With r²SCAN+rVV10, we obtain for Mg₂SI₂(01-12) surface in P-3m1 a γ_surf of 0.24 J/m^2. Calculations on Sr10GaGe5 in I422 with DFT (r2SCAN) yield a cell volume per atom of 33.4 Å^3/atom. Calculations on CsNi2As2 in I4/mmm with r²SCAN+rVV10 yield a magnetization M of 0.00 μB per atom. Calculations on MoTaKSe₄ in Pmm2 with r²SCAN+rVV10 yield a cell volume per atom of 24.3 Å^3/atom. With DFT (r2SCAN), we obtain for Ta₂SrSb₂O₉(0001) surface in R32 an ionization energy of 5.62 eV. Calculations on V₄Ta₂O₉ in P-3c1 with DFT (r2SCAN) yield a formation enthalpy of -2.70 eV per atom. Calculations on the (100) surface of CaCu4Zn5In2 in P4/mbm with DFT (r2SCAN) yield a WF of 3.70 eV. Calculations on KBa₂YC₄N₈ in P422 with PBEsol ΔSCF, scaled to measurement yield an estimated lowest 4f→5d absorption energy of Ce³⁺ of 2.54 eV. Calculations on Zr₂CoN₂Se₂(0001) surface in R-3m with DFT (r2SCAN) yield a γ_surf of 0.77 J/m^2. With DFT (r2SCAN), we obtain for Zr₂CsN₃ in P6₃/mmc a G-modulus of 71.9 GPa and a Young's modulus of 183 GPa. Calculations on HfErN₂ in P6₃/mmc with DFT (r2SCAN) (remark: 4f moments left out; the magnetic order is undecided) yield a magnetization M of 0.05 μB per atom. Calculations on zinc-blende BP(100) surface in F-43m with r²SCAN+rVV10 (remark: may be polar) yield a γ_surf of 2.64 J/m^2. With r²SCAN+rVV10, we obtain for TaCs₃Te₄(110) surface in Pnma a γ_surf of 0.24 J/m^2. With DFT (r2SCAN), we obtain for Au₂Ag₃Mn(101) surface in C2/m a WF of 4.38 eV. With hybrid DFT (HSE06), we obtain for Cu3PS4 in I-42m a calculated E_g of 2.13 eV. Calculations on TaTi₃YN₅(106) surface in Pmmn with DFT-PBEsol yield a WF of 3.26 eV.